Computed values

r2SCAN gives AlB2-type ScB2 a lattice constant a of 3.146 Å, a lattice constant c of 3.535 Å, a density of 3.649 g/cm³, a mean distance to the nearest neighbour of 2.056 Å and a mean distance from Sc to its 12 nearest neighbours of 2.534 Å. As measured, it has a = 3.146, c = 3.517 Å (AlB2 type) and a density of 3.67 g/cm³ (AlB2 type, 298 K).

r2SCAN predicts that the La-Sc-Pd compound LaScPd2 (P4/mmm, tetragonal) has a lattice constant a of 3.388 Å, a density of 7.871 g/cm³ and a mean distance to the nearest neighbour of 2.923 Å.

r2SCAN gives MgZn2O3 (I-4m2) (-2.25% biaxial strain in the (110) plane) a lattice constant a of 3.253 Å, a lattice constant c of 13.25 Å, a density of 4.815 g/cm³, a mean distance to the nearest neighbour of 1.963 Å, a shortest distance from Mg to its first shell of neighbours of 1.954 Å and a longest distance from Mg to its first shell of neighbours of 1.954 Å.

r2SCAN+D3(BJ) predicts that magnesium tin oxide (MgSnO3) (P21/m, monoclinic) (biaxially strained by -1.5% in the (001) plane) has a lattice constant a of 5.607 Å, a lattice constant b of 3.184 Å, a lattice constant c of 7.784 Å, a density of 4.770 g/cm³, a mean distance to the nearest neighbour of 1.960 Å and a shortest distance from O to its first shell of neighbours of 1.931 Å.

r2SCAN predicts that beryllium mercury selenide (BeHg4Se5) (I-4, tetragonal) (biaxially strained by -2% in the (001) plane) has a lattice constant a of 9.207 Å, a lattice constant c of 6.145 Å, a density of 7.690 g/cm³, a mean distance to the nearest neighbour of 2.447 Å, a shortest distance from Hg to its first shell of neighbours of 2.652 Å and a longest distance from Hg to its first shell of neighbours of 2.685 Å.

r2SCAN gives ordered Si0.5Sn0.5 (R-3m, rhombohedral) a lattice constant a of 4.206 Å, a lattice constant c of 21.21 Å, a density of 4.500 g/cm³, a mean distance to the nearest neighbour of 2.553 Å, a shortest distance from Si to its first shell of neighbours of 2.515 Å and a longest distance from Si to its first shell of neighbours of 2.592 Å.

HSE06 predicts that LiBS2 (I-42d, tetragonal) has a lattice constant a of 5.337 Å, a lattice constant c of 8.216 Å, a density of 2.324 g/cm³, a mean distance to the nearest neighbour of 2.051 Å and a mean distance from Li to its 4 nearest neighbours of 2.407 Å.

PBEsol predicts that the Sr-Pt-Pd compound Sr4PtPd (P-1, triclinic) has a lattice constant a of 4.329 Å, a lattice constant b of 7.513 Å, a lattice constant c of 8.167 Å, a density of 4.803 g/cm³, a mean distance to the nearest neighbour of 2.962 Å and a mean distance from Pd to its 6 nearest neighbours of 2.991 Å.

HSE06+D3 gives indium selenide (InSe) (C2/m, monoclinic) (biaxially strained by +0.75% in the (100) plane) a lattice constant a of 11.49 Å, a lattice constant b of 4.104 Å, a lattice constant c of 5.150 Å, a density of 5.618 g/cm³, a mean distance to the nearest neighbour of 2.667 Å and a shortest distance from In to its first shell of neighbours of 2.667 Å. As measured, unstrained InSe (phase not stated) has a density of 5.55 g/cm³.

r2SCAN predicts that Co2GeS4 (I-42m) has a lattice constant a of 5.283 Å, a lattice constant c of 10.11 Å, a density of 3.750 g/cm³ and a mean distance to the nearest neighbour of 2.246 Å.

r2SCAN gives ordered Sc0.5In0.25Al0.25N (Cmmm, orthorhombic) a lattice constant a of 6.285 Å, a lattice constant b of 8.917 Å, a lattice constant c of 3.124 Å, a density of 5.458 g/cm³ and a mean distance to the nearest neighbour of 2.172 Å.

r2SCAN gives Na2In3Br5 (C2/m) a lattice constant a of 14.61 Å, a lattice constant b of 4.442 Å, a lattice constant c of 11.50 Å, a density of 4.083 g/cm³, a mean distance to the nearest neighbour of 3.034 Å and a β of the conventional cell of 120.5 °.

r2SCAN gives zirconium nickel oxide (Zr3NiO) (Cmcm, orthorhombic) a lattice constant a of 3.336 Å, a lattice constant b of 10.95 Å, a lattice constant c of 8.785 Å, a density of 7.214 g/cm³, a mean distance to the nearest neighbour of 2.366 Å and a shortest distance from Ni to its first shell of neighbours of 2.649 Å.

r2SCAN gives nickel indium selenide (Ni3In2Se2) (R-3m, rhombohedral) (biaxially strained by -1.5% in the (11-20) plane) a lattice constant a of 5.377 Å, a lattice constant c of 13.95 Å, a density of 7.923 g/cm³, a mean distance to the nearest neighbour of 2.395 Å, a shortest distance from Ni to its first shell of neighbours of 2.254 Å and a longest distance from Ni to its first shell of neighbours of 2.263 Å. Experiment gives unstrained Ni3In2Se2 (R-3m) a = 5.414, c = 14.202 Å (293 K, X-ray diffraction).

r2SCAN gives ordered Sr0.5Ca0.5S (R-3m, rhombohedral) a lattice constant a of 4.155 Å, a lattice constant c of 20.37 Å, a density of 3.137 g/cm³ and a mean distance to the nearest neighbour of 2.914 Å.

r2SCAN predicts that Ni5SiAs (P4/mmm, tetragonal) has a lattice constant a of 3.583 Å, a lattice constant c of 6.309 Å, a density of 8.129 g/cm³, a mean distance to the nearest neighbour of 2.368 Å, a shortest distance from Ni to its first shell of neighbours of 2.343 Å and a longest distance from Ni to its first shell of neighbours of 2.533 Å.